DFT results

crystal & space group & system & theory & remark & result & experiment \\
\hline
rhombohedral Mg2InAl3O8 (magnesium indium aluminum oxide) & R-3m & - & SevenNet-l3i5 (machine-learned potential) & - & bulk modulus 166 GPa & - \\
tetragonal K2PdCl4 (potassium palladium chloride) & P4/mmm & - & DFT (PBEsol) & - & average electron effective mass 0.99 m_e & - \\
BaCaZr2O6 & P4/mmm & on the lattice of SrCaZr2O6 & r2SCAN meta-GGA & - & nearest-neighbor distance averaged over all atoms 2.221 angstrom; mean distance between the barium site and the 12 closest atoms 2.964 angstrom & - \\
W2AlN & P63/mmc & - & DFT (PBE) & - & lattice constant a 2.836 angstrom; lattice constant c 14.89 angstrom; crystal density 13.09 g/cc; nearest-neighbor distance averaged over all atoms 2.341 angstrom; d_min(Al–first shell) 2.799 angstrom; longest Al bond length in the first coordination shell 2.836 angstrom & - \\
rhombohedral AgHF2 & R-3m & - & r2SCAN+D4 & - & softest optical mode frequency at q = 0 (negative if unstable) 118.3 1/cm & - \\
trigonal Pb3Si3C4Ge2 & P3m1 & - & rev-vdW-DF2 & - & crystal density 6.993 g/cc; nearest-neighbor distance averaged over all atoms 2.151 angstrom; lattice constant a 3.411 angstrom; lattice constant c 21.20 angstrom; mean distance between the Pb site and its first-shell neighbors 2.231 angstrom & - \\
WS2 (tungsten sulfide) & - & freestanding sheet & DFT (PBE) & - & E_vac − E_CBM 3.73 eV & - \\
HgSiCSe & - & freestanding sheet & WC & - & density of states N(E) averaged over approximately EF ± 0.2 eV 0.424 states/eV per atom & - \\
WMo & Cmme & +1.5% biaxial strain in the (001) plane & DFT (PBEsol) & - & average volume per atom 15.7 Å³/atom & - \\
α-Ge3N4 & - & - & PET-MAD-S 1.6 (machine-learned potential) & - & GH 97.40 GPa; E_Hill 247.5 GPa; C11 311.9 GPa; C12 118.0 GPa; C13 104.8 GPa; C33 339.7 GPa & Ge3N4 (γ, spinel, Fd-3m): shear modulus = 141 GPa (nanoindentation) \\
rhombohedral Hg4As (mercury arsenide) & R-3m & - & DFT (PBE) & - & average volume per atom 25.0 Å³/atom & - \\
BaSrHf2O6 & P4/mmm & +2.25% shear strain between [001] and [110] & DFT (PBEsol) & - & calculated bandgap energy 3.60 eV & - \\
monoclinic Ga2BP3 & Cc & - & DFT-LDA & - & bulk modulus 111 GPa & - \\
MoSSe & Cm & at 1.5 GPa & GFN1-xTB (tight binding) & doubtful: it relaxed to a cell whose proportions differ from the given one's by over 8% & calculated bandgap energy 0.88 eV & MoSSe (Janus 1H monolayer, P3m1): optical gap = 1.75 eV (monolayer, 77 K, photoluminescence) \\
trigonal Cd2SeTe & P3m1 & - & PET-OMAD-S (machine-learned potential) & without LO-TO splitting & ω_max(Γ) 173 1/cm & - \\
orthorhombic AlB2N3 & Cmc2_1 & - & optB88-vdW & doubtful & reciprocal of the direction-averaged inverse hole effective mass 1.091 m_e & - \\
GeZn2O3 & C2 & on the lattice of CdZn2O3 & DFT (PBE) & doubtful & reciprocal of the direction-averaged inverse hole effective mass 3.579 m_e & - \\
trigonal WMoN2 (tungsten molybdenum nitride) & P-3m1 & external pressure of 4 GPa & AM05 & - & density of states N(E) averaged over approximately EF ± 0.2 eV 0.422 states/eV per atom; average Fermi velocity 7.651 10⁵ m/s & - \\
monoclinic Bi2Sb2Se3Te3 & Cm & external pressure of 1.5 GPa & PBE+D3(BJ) & - & softest optical mode frequency at q = 0 (negative if unstable) 34.36 1/cm & - \\
tetragonal Ni-Cu-Al compound NiCu3Al4 & P4/mmm & +1.5% equibiaxial strain in (110), other strain components zero & vdW-DF-C09 & - & density of states N(E) averaged over approximately EF ± 0.2 eV 0.247 states/eV per atom & - \\
trigonal InAlPAs & P3m1 & uniaxially strained by +3% along [11-20] & GW (G0W0 from PBE) & - & calculated direct band gap 0.955 eV & - \\
monoclinic HfZr2TiO8 (hafnium zirconium titanium oxide) & P2/m & +2% equibiaxial strain in (001), other strain components zero & r2SCAN meta-GGA & - & strain energy Es 15.41 meV/atom; average in-plane stress (σxx + σyy)/2 (tensile > 0) 9.742 GPa & - \\
monoclinic SnSiO4 & C2 & (100) biaxial strain, ε = -3% & DFT (PBE) & - & strain energy Es 6.177 meV/atom; average in-plane stress (σxx + σyy)/2 (tensile > 0) -1.488 GPa & - \\
NiSnTa2O8 & C2/m & - & DFT-LDA & - & magnetization M 0.17 μ_B/atom & - \\